Computed values

Within DFT-PBEsol, Ga2Al2PAs3 (space group Pm) (remark: without LO-TO splitting) is found to have a highest phonon wavenumber at q = 0 (without LO–TO splitting) of 412 cm⁻¹.
Co2OS (space group P-6m2) (under 2.5 GPa) was studied in PET-OMat-S (machine-learned potential) (remark: without LO-TO splitting), where its highest phonon wavenumber at q = 0 (without LO–TO splitting) equals 358 cm⁻¹.
CuMgO2 (space group P3m1) was studied in MACE-MPA-0 (machine-learned potential) (remark: without LO-TO splitting), where its highest phonon wavenumber at q = 0 (without LO–TO splitting) equals 541 cm⁻¹.
Within PBE+D3(BJ), Al4TeSe2S (space group P3m1) (remark: without LO-TO splitting) is found to have a highest phonon wavenumber at q = 0 (without LO–TO splitting) of 460 cm⁻¹.
MnCoPd (space group P3m1) was studied in SevenNet-0 (machine-learned potential) (remark: without LO-TO splitting), where its highest phonon wavenumber at q = 0 (without LO–TO splitting) equals 350 cm⁻¹.
GaInS2 (space group P-6m2) was studied in MACE-MPA-0+D3(BJ) (machine-learned potential) (remark: without LO-TO splitting), where its highest phonon wavenumber at q = 0 (without LO–TO splitting) equals 329 cm⁻¹.
Zn3SSe2 (space group I-4m2) (-3% uniaxial strain parallel to [001]) was studied in DFT-PBEsol (remark: without LO-TO splitting), where its highest phonon wavenumber at q = 0 (without LO–TO splitting) equals 294 cm⁻¹.
lithium oxide (Li2O) (space group Pn-3m) was studied in SevenNet-0 (machine-learned potential) (remark: without LO-TO splitting), where its highest phonon wavenumber at q = 0 (without LO–TO splitting) equals 728 cm⁻¹. Experiment gives Li2O (antifluorite, Fm-3m) a highest zone-centre phonon of 520 cm⁻¹ (powder, Raman spectroscopy).
Within DFT-PBEsol, rhombohedral BaTiO3 (space group R3m) (remark: without LO-TO splitting) is found to have a highest phonon wavenumber at q = 0 (without LO–TO splitting) of 512 cm⁻¹. Experimentally, it has a highest zone-centre phonon of 522 cm⁻¹ (single crystal, Raman scattering).
Within DFT-PBEsol, omega-zirconium (space group P6/mmm) (remark: without LO-TO splitting) is found to have a highest phonon wavenumber at q = 0 (without LO–TO splitting) of 148 cm⁻¹.
Within PET-MAD-S 1.6+D3(BJ) (machine-learned potential), zinc-blende AlP (space group F-43m) (remark: without LO-TO splitting) is found to have a highest phonon wavenumber at q = 0 (without LO–TO splitting) of 441 cm⁻¹. Experiment gives it a zone-centre TO phonon of 54.6 meV (300 K).
alpha-boron (space group R-3m) (-1.5% uniaxial strain parallel to [1-100]) was studied in DFT-PBEsol (remark: without LO-TO splitting), where its highest phonon wavenumber at q = 0 (without LO–TO splitting) equals 1189 cm⁻¹.
Within PET-OMat-S (machine-learned potential), TiSiO4 (space group Cmmm) (-0.75% biaxial strain in the (010) plane) (remark: without LO-TO splitting) is found to have a highest phonon wavenumber at q = 0 (without LO–TO splitting) of 842 cm⁻¹.
Within SevenNet-l3i5 (machine-learned potential), CuNa2LiSe2 (space group P-6m2) (under biaxial strain of -0.5% in the (0001) plane) (remark: without LO-TO splitting) is found to have a highest phonon wavenumber at q = 0 (without LO–TO splitting) of 432 cm⁻¹.
Within PET-OMAD-S (machine-learned potential), Sn4Ge3Si3 (space group Imm2) (remark: without LO-TO splitting) is found to have a highest phonon wavenumber at q = 0 (without LO–TO splitting) of 346 cm⁻¹.
Within MACE-MPA-0 (machine-learned potential), InAlNSb (space group Pmm2) (remark: doubtful: it relaxed to a cell whose proportions differ from the given one's by over 8%; without LO-TO splitting) is found to have a highest phonon wavenumber at q = 0 (without LO–TO splitting) of 657 cm⁻¹.
Within PET-OMAD-S (machine-learned potential), Cu2Au (space group P-3m1) (remark: without LO-TO splitting) is found to have a highest phonon wavenumber at q = 0 (without LO–TO splitting) of 236 cm⁻¹.
titanium dioxide (TiO2) (space group P42/nmc) (under 2 GPa) was studied in DFT-PBE (remark: without LO-TO splitting), where its highest phonon wavenumber at q = 0 (without LO–TO splitting) equals 649 cm⁻¹. In the lab, TiO2 (rutile, P42/mnm) at ambient pressure shows a highest zone-centre phonon of 826 cm⁻¹ (Raman).
δ′-niobium nitride (space group P63/mmc) was studied in DFT-PBE (remark: without LO-TO splitting), where its highest phonon wavenumber at q = 0 (without LO–TO splitting) equals 639 cm⁻¹.
SnGeO4 (space group Cmmm) (under biaxial strain of +3% in the (001) plane) was studied in PBE+D3(BJ) (remark: without LO-TO splitting), where its highest phonon wavenumber at q = 0 (without LO–TO splitting) equals 724 cm⁻¹.
LiNaO (space group P4/nmm) (-1.6% biaxial strain in the (001) plane) was studied in DFT-PBEsol (remark: without LO-TO splitting), where its highest phonon wavenumber at q = 0 (without LO–TO splitting) equals 600 cm⁻¹.
Within PET-OMat-S (machine-learned potential), cadmium sulfide (CdS) (space group P63mc) (in the CdSe lattice) (remark: without LO-TO splitting) is found to have a highest phonon wavenumber at q = 0 (without LO–TO splitting) of 232 cm⁻¹. Experimentally, CdS (F-43m) has a highest zone-centre phonon of 246 cm⁻¹ (film, 4.1 nm, 100 K, in situ resonant Raman).
Within PET-OMAD-S (machine-learned potential), BiInCs2F6 (space group Fm-3m) (remark: without LO-TO splitting) is found to have a highest phonon wavenumber at q = 0 (without LO–TO splitting) of 422 cm⁻¹.
Within DFT-PBEsol, SnHf2GeO8 (space group Cmmm) (remark: without LO-TO splitting) is found to have a highest phonon wavenumber at q = 0 (without LO–TO splitting) of 781 cm⁻¹.
LiAgCl2 (space group R-3m) was studied in DFT-PBEsol (remark: without LO-TO splitting), where its highest phonon wavenumber at q = 0 (without LO–TO splitting) equals 279 cm⁻¹.
AlIn4PAs4 (space group Cm) was studied in PET-OMAD-S (machine-learned potential) (remark: without LO-TO splitting), where its highest phonon wavenumber at q = 0 (without LO–TO splitting) equals 367 cm⁻¹.
Al2RuNi2Pt (space group P4mm) was studied in PET-OMat-S (machine-learned potential) (remark: without LO-TO splitting), where its highest phonon wavenumber at q = 0 (without LO–TO splitting) equals 335 cm⁻¹.
Within DFT-PBEsol, ilmenite cadmium titanate (space group R-3) (under biaxial strain of +1% in the (0001) plane) (remark: without LO-TO splitting) is found to have a highest phonon wavenumber at q = 0 (without LO–TO splitting) of 665 cm⁻¹. Experimentally, unstrained CdTiO3 (R-3) has a highest zone-centre phonon of 694 cm⁻¹ (powder, Raman spectroscopy).
protactinium tetrabromide (PaBr4) (space group I41/amd) was studied in DFT-PBEsol (remark: without LO-TO splitting), where its highest phonon wavenumber at q = 0 (without LO–TO splitting) equals 190 cm⁻¹.
Within DFT-PBE, cesium silver indium chloride double perovskite (under 0.5 GPa) (remark: without LO-TO splitting) is found to have a highest phonon wavenumber at q = 0 (without LO–TO splitting) of 262 cm⁻¹. Experimentally, Cs2AgInCl6 (Fm-3m) at ambient pressure has a highest zone-centre phonon of 298 cm⁻¹ (powder, Raman spectroscopy).
MoZrN2 (space group P-3m1) was studied in PET-OMat-S (machine-learned potential) (remark: without LO-TO splitting), where its highest phonon wavenumber at q = 0 (without LO–TO splitting) equals 529 cm⁻¹.
GeSi2 (space group P-3m1) was studied in DFT-r2SCAN (remark: without LO-TO splitting), where its highest phonon wavenumber at q = 0 (without LO–TO splitting) equals 498 cm⁻¹.